compound	symmetry	theory	remark	result	experiment
macedonite (PbTiO3)	-	the Bethe-Salpeter equation for an X-ray absorption spectrum (on r2SCAN's bands)	at one of O's 2 sites	BSE-calculated cross-section σ at the first peak of the oxygen K-edge NEXAFS spectrum 1.48 Mb	-
(40-1) monoclinic NbW4 surface	C2/m	r2SCAN	-	electron work function 4.70 eV	-
wolframite-type GaTaO4	-	HSE06	-	calculated lowest direct bandgap 5.38 eV	-
tetragonal Li2MgTiO4	I-4m2	DD-r2SCANH	-	DD-r²SCANH E_g(min. direct) − E_g(fundamental) 0.05 eV	-
orthorhombic YCo3	Cmcm	r2SCAN	-	density 7.51 g/cm³; energy relative to the most stable decomposition products 39 meV atom⁻¹; energy of cohesion 4.67 eV per atom; total density of states (TDOS) at E_F 0.65 per eV per atom	-
tetragonal ordered Ba0.5Ca0.5HfO3	I4mm	the Bethe-Salpeter equation for an X-ray absorption spectrum (on r2SCAN's bands)	at one of O's 2 sites	BSE-calculated cross-section σ at the first peak of the oxygen K-edge NEXAFS spectrum 2.29 Mb	-
Ag2ZnSiO4	Pc	r2SCAN	-	volume per atom 13.0 A^3/atom	volume 12.98 Å³/atom (diffraction)
monoclinic (C2H7ON4)(C2N3)	C2/c	r2SCAN+rVV10	-	volume per atom 9.4 A^3/atom	volume 9.76 Å³/atom (130 K, diffraction)